## Ni2GaO4 (Fd-3m, No. 227)
r2SCAN results
max. atomic spin moment m_s: 1.380 μB

## CsSnClI2 (Pmmm, No. 47)
HSE06@PBE results
calculated minimum direct band gap: 2.431 eV

## Ta2Si3C4Ge (P3m1)
LAK results
density of states N(E) averaged over approximately E_F ± 0.2 eV: 0.408 states/eV per atom

## delafossite LuAgO2
PBEsol results
cell length a: 3.397 Å
c: 18.50 Å
mass per unit volume: 8.482 g/cm3
⟨d_NN⟩: 2.086 Å
distance from lutetium to the closest atom in its first coordination shell: 2.221 Å
distance from Lu to its farthest first-shell neighbor: 2.221 Å
experimental value: a = 3.409, c = 18.588 Å (powder XRD)